antiperovskite Mn3PdN, spins alternating (111) planes by PBEsol → density of states within about 0.4 eV of the Fermi level 1.231 states/eV per atom, largest spin moment on one atom 1.927 μB, energy relative to the ferromagnetic start -16.81 meV per Mn atom
tetragonal ScCd2 (space group I41/amd, #141) by PET-OMat-S (machine-learned potential) → elastic constant C44 24.29 GPa, Poisson's ratio (Hill average) 0.355, longitudinal speed of sound in a polycrystal 3.493 km/s, transverse speed of sound in a polycrystal 1.657 km/s, elastic Debye temperature 198.1 K
SnGe3Se4 (space group Cm), +6.75% shear strain between [001] and [010] by PBE0 → calculated band gap 0.91 eV
cubic Ac2ZnHg (space group Fm-3m, #225) by LDA → lowest optical phonon at the zone centre (negative if imaginary) 67.36 cm⁻¹
Ge4Te3S, 2D sheet, +1.6% biaxial strain in its plane by PBE → calculated band gap 1.03 eV
trigonal SnSi5 (space group P3m1, #156), -1.2% biaxial strain in the (0001) plane by r²SCAN (remark: without LO-TO splitting) → highest zone-center phonon 498 cm-1
Li2AsPS6 (space group Cm), +1% biaxial strain in the (100) plane by PBE+SOC → hole mass (harmonic mean over directions) 1.123 m_e
rhombohedral ScInAl2O6 (space group R3, #146), -1% biaxial strain in the (11-20) plane by MACE-MPA-0 (machine-learned potential) → volume 10.2 Å³/atom
monoclinic Hf5ZrCN5 (space group Cm, #8), -0.8% uniaxial strain along [001] by PBEsol → density of states within about 0.4 eV of the Fermi level 0.278 states/eV per atom, energy relative to the unstrained cell 0.850 meV/atom, uniaxial stress, positive in tension -3.096 GPa
MgCdTe2 (space group P3m1) by PET-OMAD-S (machine-learned potential) → elastic constant C44 10.31 GPa
monoclinic ScTaO4 (space group P21/c, #14) by PBEsol → hole mass (harmonic mean over directions) 2.662 m_e
AsNbO4 (space group Cmmm) by SevenNet-l3i5 (machine-learned potential) → lowest optical phonon at the zone centre (negative if imaginary) -265.7 cm⁻¹
ZrPtSe4 (space group P2/m), +2.25% shear strain between [001] and [010] by r2SCAN+rVV10 → energy relative to the unstrained cell 1.132 meV/atom, shear stress 0.693 GPa
tetragonal HfZrTi2O8 (space group P-4m2, #115), -2.4% biaxial strain in the (110) plane, other dimensions held by HSEsol → calculated smallest direct gap 3.913 eV
Si2C3 (space group R3m), at 9 GPa by PBEsol → change in volume -4.124 %
YScIn2N4 (space group R-3m), -4.5% uniaxial strain along [11-20] by PBEsol (remark: without LO-TO splitting) → highest zone-center phonon 605 cm-1
CoAl2O4 (space group Fd-3m) by LDA (remark: not the ground state; without LO-TO splitting) → highest zone-center phonon 780 cm-1 [observed: highest zone-centre phonon 751 cm⁻¹ (powder, Raman)]
GdLuO3 (space group P3m1) by PBEsol → density 9.691 g/cm³, mean distance to the nearest neighbour 2.237 Å, lattice constant a 3.618 Å, lattice constant c 5.747 Å, mean distance from the Lu site to its 4 nearest neighbours 2.153 Å
trigonal CdZnTe2 (space group P3m1, #156) by PBE → volume 32.8 Å³/atom
rhombohedral SnMgSTe (space group R3m, #160), -1.5% biaxial strain in the (0001) plane by HSE06@PBE → calculated smallest direct gap 1.391 eV
monoclinic Hf2ZrTiO8 (space group Pm, #6), -1.5% biaxial strain in the (001) plane by vdW-DF-cx → calculated band gap 3.15 eV
orthorhombic PtNi3Si4 (space group Pmc21, #26), -1.5% biaxial strain in the (001) plane by PBE (remark: doubtful) → energy relative to the unstrained cell 4.794 meV/atom
SnSSe, sheet by PBE (remark: doubtful) → electron effective mass 0.34 m_e
hexagonal SnC (space group P63mc, #186) by PBE → calculated band gap 1.03 eV